Computed values

Cr2Sc2Ba3As2O5 [I4/mmm, tetragonal] by PET-OMat-S (machine-learned potential) => bulk modulus 91 GPa
FePd4 [I4/m], spins up-up-down by v2-sregTM => computed band gap 0.0 eV
Cs2HgSe2 [C2/m], -1.2% biaxial strain in the (001) plane by HSE06 => computed band gap 2.5 eV [expt.: unstrained Cs2HgSe2 (Pbam): band gap 2.9 eV (powder, diffuse reflectance)]
Ta4InGa [C2/m], +1% biaxial strain in the (001) plane by PBEsol => volume 18 Å³ per atom
GaHgSe2 [I4/mcm, tetragonal], pressurized to 4 GPa by r²SCAN => volume 22 Å³ per atom
L10 NiFe [P4/mmm, tetragonal], uniaxially strained by -2.4% along [001] by r²SCAN => density of states within about 0.2 eV of the Fermi level 0.597 states/eV per atom, mean Fermi velocity 4.996 10⁵ m/s, spin polarisation near the Fermi level -51.94 %, largest spin moment on one atom 2.855 μB [expt.: unstrained Fe0.5Ni0.5 (alloy, Fm-3m): ordered moment 2.54 μB (single crystal, for Fe, 300 K, disordered, neutron scattering)]
Zn3Sc2Si [Fmmm, orthorhombic] by r²SCAN => density of states within about 0.4 eV of the Fermi level 0.511 states/eV per atom
SnPb4Se4Te [R3m, rhombohedral] by PET-OMAD-S (machine-learned potential) => bulk modulus 47 GPa